Computed values

Task: estimate the SG4 result for Au5Cu (space group No. 47).
Answer: V/N 16 Å³ per atom

Task: estimate the r2SCAN result for K4IBrCl2F4 (space group No. 38) (-4.5% isotropic strain within the (001) plane).
Answer: V/N 24 Å³ per atom

Q: What does PET-OMat-S (machine-learned potential) give for Mo4Rh3Pt (space group Cmm2)?
A: The V/N is 15 Å³ per atom.

In the lab, P2O3 (P21/m) shows a volume of 16.60 Å³/atom (diffraction).
Q: What does PBEsol give for phosphorus trioxide (space group No. 43) (remark: doubtful)?
A: The V/N is 18 Å³ per atom.

Q: What does PBEsol give for CaH2CdO2Cl2 (space group No. 156)?
A: The V/N is 15 Å³ per atom.

Task: estimate the Stillinger-Weber (force field) result for CdHg2ZnTe4 (space group No. 38).
Answer: V/N 32 Å³ per atom

Task: estimate the PBEsol result for Zr2NbIr (space group No. 40).
Answer: V/N 18 Å³ per atom

Q: What does PET-OMat-S (machine-learned potential) give for Co2InGe2 (space group No. 12)?
A: The V/N is 16 Å³ per atom.

Q: What does mBEEF give for Ca2Sn2AsP (space group P4mm)?
A: The V/N is 27 Å³ per atom.

Task: estimate the WC result for RbCl2 (space group No. 139).
Answer: V/N 35 Å³ per atom

Q: What does r2SCAN give for BaMgPd2Al2 (space group No. 164)?
A: The V/N is 22 Å³ per atom.

Q: What does r2SCAN give for Pt2PdAl (space group Fmmm)?
A: The V/N is 15 Å³ per atom.

Q: What does AM05 give for CuInSiSe4 (space group I-4)?
A: The V/N is 25 Å³ per atom.

Q: What does LDA give for BiAsSe3 (space group No. 160) (at 3 GPa)?
A: The V/N is 23 Å³ per atom.

As measured, Lu2Ge2O7 (P41212) has a volume of 12.57 Å³/atom (diffraction).
Task: estimate the r2SCAN result for lutetium pyrogermanate (space group No. 12).
Answer: V/N 14 Å³ per atom

Q: What does PET-OMAD-S (machine-learned potential) give for SrYCuS3 (space group No. 63)?
A: The V/N is 21 Å³ per atom.